Calculated properties

Crystal  Symmetry  Case  Theory  Remark  Result  measured
Li8TiGeO8  Amm2  -  rigid-ion Morse (force field)  -  min. optical phonon freq. at Γ (imag. as negative) 112.4 cm-1  -
InGaPSb  Pm  (001) plane strained biaxially by -0.75%  DFT-LDA  -  D(E) averaged from about 0.2 eV below to about 0.2 eV above E_F 0.074 states/eV per atom  -
BaSrRuO4  I4mm  -  LAK  doubtful: it includes the strain energy of another functional's geometry  formation enthalpy -2.3 eV per atom  -
IrRh  Pmm2  -  DFT (PBE)  -  D(E) averaged from about 0.4 eV below to about 0.4 eV above E_F 1.172 states/eV per atom; E − E(Pmmm ordering) -8.498 meV per atom  -
GaBAsSb  P3m1  -  DFT (PBE)  -  volume 20 Å3/atom  -
MoReSn2S8  P3m1  -  rev-vdW-DF2  -  lattice parameter a 3.410 Å; lattice parameter c 23.95 Å; ρ_calc 5.344 g/cm^3; average nearest-neighbor distance 2.508 Å  -
cristobalite-type BAsO4  I-4  -  DFT (PBE)  without LO-TO splitting  highest-frequency Γ mode without LO–TO splitting 926 cm-1  -
W2Mo2Ru3Rh  Pm  -  r2SCAN meta-GGA  -  D(E) averaged from about 0.2 eV below to about 0.2 eV above E_F 0.752 states/eV per atom  -
W2CoCu  P4/mmm  -  DFT (PBE)  -  D(E) averaged from about 0.2 eV below to about 0.2 eV above E_F 0.956 states/eV per atom; Fermi velocity averaged over the Fermi surface 3.821 10⁵ m/s  -
C  -  sheet, -2% uniaxial strain in its plane, at right angles to a shortest lattice vector  revPBE  -  work function Φ 4.1 eV  -
Bi2S3 (bismuth(III) sulfide)  -  2D slab  r2SCAN meta-GGA  -  direction-averaged hole mass m_h (harmonic mean) 1.361 m0  -
YBiAl2O6  I-42m  -  DFT (PBEsol)  -  volume 10 Å3/atom  -
YSc3AlN5  R3m  -  PET-OMat-S (machine-learned potential)  -  elastic constant C44 122.5 GPa; Poisson's ratio from the Hill-averaged bulk and shear moduli 0.231; aggregate compressional wave velocity V_P 8.803 km/s; polycrystalline shear wave velocity 5.206 km/s; elastic Debye temperature θ_D 759.9 K  -
CdTe (cadmium telluride)  -  -  HSE06 hybrid DFT  -  calculated direct gap E_g,dir 1.175 eV  band gap = 1.56 eV (zincblende, 300 K)
Hf3Ti2N5  R-3m  -2.25% biaxial (0001) strain at constant perpendicular cell length  DFT (PBE)  -  D(E) averaged from about 0.2 eV below to about 0.2 eV above E_F 0.314 states/eV per atom  -
VBr3 (vanadium(III) bromide)  -  2D slab, +0.5% equibiaxial in-plane strain  DFT (PBEsol)  -  average nearest-neighbor distance 2.511 Å; out-of-plane distance between the outermost atoms 2.890 Å; shortest V–X distance (X in the first shell) 2.511 Å; largest V–ligand distance in the first coordination shell 2.511 Å  -
Al6P5As  Cm  on the lattice of Ga6P5As  optB88-vdW  -  calculated band gap 1.6 eV  -
ScGaAlN3  P3m1  -  HSE06 hybrid DFT  -  calculated direct gap E_g,dir 3.801 eV  -
zinc-blende SiGe  F-43m  -  DFT-LDA  -  compression modulus 81 GPa  -
In2AlSb3  P-3m1  -  DFT (PBEsol)  -  ρ_calc 6.623 g/cm^3; average nearest-neighbor distance 2.923 Å; lattice parameter a 4.210 Å; lattice parameter c 10.16 Å; mean distance between the aluminum site and the 6 closest atoms 2.849 Å  -
In2ClI  Amm2  (001) plane strained biaxially by +2.4%  GLLB-SC  -  direction-averaged hole mass m_h (harmonic mean) 0.359 m0  -
GeSi2  P3m1  -  PET-OMAD-S (machine-learned potential)  without LO-TO splitting  highest-frequency Γ mode without LO–TO splitting 480 cm-1  -
In2GaAlO6  R3  -  MACE-MPA-0 (machine-learned potential)  -  volume 11 Å3/atom  -
AgAlSn2O6  P4/mmm  -  MACE-MPA-0 (machine-learned potential)  without LO-TO splitting  highest-frequency Γ mode without LO–TO splitting 772 cm-1  -
beta-NaFeO2-type magnesium silicon nitride  -  uniaxial strain ∥ [100]: +2%  DFT-LDA  -  calculated direct gap E_g,dir 4.290 eV  MgSiN2 (Pna21): smallest direct gap = 6.35 eV (film, optical transmittance)
Mn3PO7  R3m  -  DFT (PBEsol)  -  formation enthalpy -1.8 eV per atom  -
CdMnSSe  P3m1  magnetic moments reversed on every other (10-11) plane  DFT (PBE)  -  largest on-site spin moment 4.184 μ_B; E − E_FM (FM-initialized reference) -121.8 meV per Mn atom  -
SnGe3O8  Immm  -  DFT (PBEsol)  -  volume 10 Å3/atom  -
Ni3Fe  Fm-3m  -  DFT (PBE)  -  Fermi velocity averaged over the Fermi surface 2.482 10⁵ m/s; largest on-site spin moment 2.847 μ_B; relative energy E_rel (reference: Pmmn structure) 95.11 meV per atom  Ni3Fe (Cu3Au type, Pm-3m): ordered moment = 2.97 μB (for Fe, ordered, neutron diffraction)
GeIn2STe3  R3m  -  r2SCAN+rVV10  -  D(E) averaged from about 0.2 eV below to about 0.2 eV above E_F 0.206 states/eV per atom  -
Li2TaNbO6  R3  -1.5% biaxial strain in the (11-20) plane  vdW-DF-cx  doubtful  direction-averaged hole mass m_h (harmonic mean) 2.086 m0  -
Ge3Si5  Cm  uniaxial strain ∥ [100]: -1.5%  DFT (PBEsol)  without LO-TO splitting  highest-frequency Γ mode without LO–TO splitting 490 cm-1  -